First-principles data

Crystal	Symmetry	Case	experiment	Method	Remark	Result
trigonal NbWMo	P3m1	P = 2 GPa	-	PBEsol	-	density of states within about 0.2 eV of the Fermi level 0.484 states/eV per atom; mean Fermi velocity 8.042 10⁵ m/s
orthorhombic Cu2PtNi	Cmmm	-	-	LDA	-	magnetic moment 0.08 μB/atom
hexagonal TaReS4	P-6m2	-	-	r2SCAN	-	density of states within about 0.2 eV of the Fermi level 0.680 states/eV per atom; largest spin moment on one atom 0.003 μB
tetragonal Nd2NiO4	I4/mmm	-	a = 3.81, c = 12.31 Å (K2MgF4 type)	PBEsol	-	lattice constant a 3.830 Å; lattice constant c 11.86 Å; density 7.851 g/cm³; mean distance to the nearest neighbour 2.125 Å; shortest distance from Ni to its first shell of neighbours 1.915 Å; longest distance from Ni to its first shell of neighbours 1.915 Å
monoclinic CaZrCd4Sb4	P2/m	under biaxial strain of -1% in the (001) plane	-	PBEsol	-	volume 26.1 Å³/atom
rock-salt TaC	Fm-3m	at 10 GPa	TaC (Fm-3m) at ambient pressure: plasma energy = 7.9 eV (fit to optical phase data)	PBEsol	-	density of states within about 0.2 eV of the Fermi level 0.305 states/eV per atom; mean Fermi velocity 9.814 10⁵ m/s; Drude plasma energy (mean over directions) 8.443 eV; resistivity times mean free path, ρλ (mean over directions) 6.845 10⁻¹⁶ Ω m²
rhombohedral Li2CdSnGa2	R3m	-	-	LDA	-	density of states within about 0.2 eV of the Fermi level 0.359 states/eV per atom
GeSiO4	Cmmm	-	-	PBE	-	lattice constant a 6.126 Å; lattice constant b 6.202 Å; lattice constant c 2.801 Å; density 5.141 g/cm³; mean distance to the nearest neighbour 1.823 Å; shortest distance from Ge to its first shell of neighbours 1.872 Å
Li2Pd2PtSN8	C2/m	+2.25% shear strain between [010] and [001]	-	r2SCAN	-	density of states within about 0.4 eV of the Fermi level 0.545 states/eV per atom
wurtzite InSb	-	optimized starting from the Cmc2_1 phase	-	B3LYP	doubtful: it includes the strain energy of another functional's geometry	energy relative to the wurtzite structure -0.20 meV/atom
orthorhombic Al3B5N8	Imm2	-	-	r2SCAN	-	electron effective mass 0.58 m_e
Pr3ZnC	Pm-3m	-	-	PBE+D4+U	-	density of states within about 0.2 eV of the Fermi level 0.939 states/eV per atom; spin polarisation near the Fermi level 1.84 %; largest spin moment on one atom 1.985 μB
orthorhombic Ba3HfTi2O9	Pmm2	-1.6% uniaxial deformation along [010]	-	r2SCAN	-	longest distance from O to its first shell of neighbours 2.092 Å; mean transverse strain 0.499 %
tetragonal ordered Ni3Ge0.5Si0.5	P4/mmm	under biaxial strain of -1% in the (001) plane	-	PBEsol	-	strain normal to the (001) plane 1.058 %
rhombohedral BaAl2HfO6	R32	-	-	PBEsol	-	hole mass (harmonic mean over directions) 1.037 m_e
monoclinic TiPtS2Se2	C2/m	-	-	rVV10	-	formation energy -0.74 eV/atom
rock-salt ScN	Fm-3m	-	band gap = 0.9 eV	HSE06	doubtful: the step to a band edge, which was taken from another method's bands, may not hold here	computed band gap 0.92 eV
Al6TeS2Se3	-	2D slab	-	PBE	-	mean distance to the nearest neighbour 2.433 Å; height between the outermost atoms 5.155 Å; lattice constant a 6.515 Å; mean distance from the Al site to its 4 nearest neighbours 2.493 Å
monoclinic CaCdBr4	C2/m	using the CaCdCl4 cell parameters	-	r2SCAN	-	computed smallest direct gap 3.696 eV
GeBiSbTe4	-	2D slab	-	HSE06	-	computed band gap 1.23 eV
monoclinic SiO2	Cc	P = 2 GPa	SiO2 (amorphous, fused silica) at ambient pressure: band gap = 8.9 eV	PBEsol	-	computed band gap 5.75 eV
MnNi2Ge2	Cmcm	-2% biaxial strain in the (100) plane	-	PET-MAD-S 1.6 (machine-learned potential)	doubtful	energy relative to the unstrained cell 4.583 meV/atom; mean in-plane stress, positive in tension -2.608 GPa
orthorhombic HfVMn	Imma	-1% uniaxial deformation along [001]	-	WC	-	computed band gap 0.00 eV
orthorhombic W2MoO9	Cmmm	-	-	PBEsol	doubtful: the gap is so narrow that the bands may be inverted	electron effective mass 0.22 m_e
monoclinic LuInSi2O7	C2	-	-	r2SCAN	-	mean distance from the In site to its 6 nearest neighbours 2.177 Å
In3Al3P5As	P3m1	-	-	MACE-MPA-0 (machine-learned potential)	-	bulk modulus 76 GPa
Cd2SnSiO6	Fm-3m	-	-	PBEsol	doubtful: the gap is so narrow that the bands may be crossed or inverted	computed smallest direct gap 0.120 eV
hexagonal Ru2Ga	P6_3/mmc	-	-	PBEsol	-	volume 13.8 Å³/atom
HfWN2	P-3m1	-	-	MACE-MPA-0 (machine-learned potential)	-	volume 11.0 Å³/atom
cubic CoCr2O4	F-43m	under biaxial strain of -2.25% in the (111) plane	unstrained CoCr2O4 (cubic, Fd-3m): density = 5.14 g/cm³	r2SCAN	-	lattice constant a 8.268 Å; density 5.339 g/cm³; mean distance to the nearest neighbour 1.952 Å; shortest distance from Co to its first shell of neighbours 1.939 Å; longest distance from Co to its first shell of neighbours 1.958 Å; strain normal to the (111) plane 1.911 %
hexagonal Pt2Zn3	P6_3/mmc	-	-	SevenNet-0 (machine-learned potential)	without LO-TO splitting	highest zone-center phonon 173 cm-1
fluorite TiO2	Fm-3m	-	TiO2 (P42/mnm): volume = 10.41 Å³/atom (diffraction)	PET-MAD-S 1.6 (machine-learned potential)	-	volume 9.2 Å³/atom